Calculated properties

Compound; Symmetry; Case; expt.; Functional; Calculated minimum direct band gap [eV]; Total energy per atom referenced to zero strain [meV per atom]; Direction-averaged in-plane stress σ_ip (positive for tension) [GPa]
CdF2; Pnma; +2% biaxial strain in the (010) plane; unstrained CdF2 (Fm-3m): smallest direct gap = 8.4 eV; HSE06; 4.944; 3.772; 2.618